First-principles data

Crystal & Space group & Case & Method & Result & experimental value \\
\hline
rock-salt ZrC & - & - & r²SCAN+rVV10 & speed of sound for longitudinal waves 8.41 km s⁻¹; transverse speed of sound 5.14 km s⁻¹; Debye temperature θD 718 K & longitudinal speed of sound 8.24 km/s (298 K), Debye temperature 649 K (calorimetric, per gram-atom of alloy, low-temperature heat capacity) \\
CaO & - & - & vdW-DF3-opt2 & speed of sound for longitudinal waves 8.08 km s⁻¹; transverse speed of sound 4.88 km s⁻¹; Debye temperature θD 672 K & longitudinal speed of sound 8.12 km/s (298 K), transverse speed of sound 4.932 km/s (rock salt, 298 K, Hill average of single-crystal constants, ultrasonic pulse), Debye temperature 673 K (298 K, from elastic constants, sound velocities) \\
Mn2ZnAs2 & P-3m1 & on the r2SCAN structure & HSE & calculated smallest direct band-gap energy Eg,dir 1.25 eV & - \\
Ag5IO6 & R-3c & on the r2SCAN structure & DD-RSH-CAM with spin-orbit coupling & calculated smallest direct band-gap energy Eg,dir 1.70 eV & band gap 1.4 eV (optical) \\